First-principles data

[PBEsol] (010) monoclinic Sn2SiGe3 surface (#8), 6.3 Å film with H-terminated surfaces: conduction band minimum below the vacuum level = 3.43 eV
[PBEsol] (0001) α-Ga2O3 surface (#167), t_film = 13.5 Å: valence band maximum below the vacuum level = 6.93 eV
[rSCAN] (100) orthorhombic ordered AlP0.5As0.5 surface (#31), t_film = 9.9 Å: conduction band minimum below the vacuum level = 4.68 eV
[PBEsol] orthorhombic Na2Li2AgCl3Br2 (#44): crystal density = 3.443 g cm⁻³, average nearest-neighbor distance ⟨dNN⟩ = 2.683 Å, lattice parameter along the a axis = 3.880 Å, unit-cell parameter b = 5.563 Å, cell length c = 19.39 Å, avg. distance from Na to its 6 NNs = 2.806 Å
[PBE+U] Na3CuO2 (R-3c) (remark: doubtful): hole effective mass mh* harmonically averaged over directions = 2.886 m_0
[PBEsol] HfN (Immm): volume per atom = 11.3 A^3/atom; vs measured: HfN (Fm-3m): volume 11.53 Å³/atom (diffraction)
[PBE] willemite-II Si3N4, neutral N vacancy, 28-atom supercell: calculated largest gap near EF = 1.811 eV, calculated electronic gap between occupied and empty levels = 0.000 eV; vs measured: undoped Si3N4 (amorphous): band gap 5.0 eV (approximate value)
[r2SCAN+D3(BJ)-ATM] (110) zircon-type HfSiO4 surface, t_film = 4.7 Å: valence band maximum below the vacuum level = 8.16 eV
[PBE] NbSb2 (C2/m), W substituting for Nb, 8.33% W: lattice parameter along the a axis = 10.34 Å, unit-cell parameter b = 3.671 Å, cell length c = 8.380 Å, average nearest-neighbor distance at the 9-coordinate dopant site = 2.926 Å, ΔV/V (per-atom volumes) = -0.451 %
[PBEsol] (11-20) trigonal GaAlNAs surface (#156), t_film = 3.6 Å: surface energy γ = 0.19 J/m²
[PBE+D3(BJ)] (100) orthorhombic SrBiO2I surface (#63), t_film = 11.7 Å (remark: doubtful: it includes the strain energy of another functional's geometry): surface energy γ = 1.04 J/m²
[PBE] Al: K0 = 77 GPa; vs measured: bulk modulus 70 GPa (typical value)